C6H2N2S2 (P-1, #2) by r2SCAN+rVV10 => average volume per atom 13.3 A^3/atom; vs experiment: volume 14.27 Å³/atom (296 K, diffraction)
Ti2GaAl (P4/mmm) by r²SCAN => average volume per atom 15.7 A^3/atom
Hf2NbTe (P4/mmm) by r²SCAN => average volume per atom 20.8 A^3/atom
LaYCu2Si2 (P-3m1) by r²SCAN => average volume per atom 20.0 A^3/atom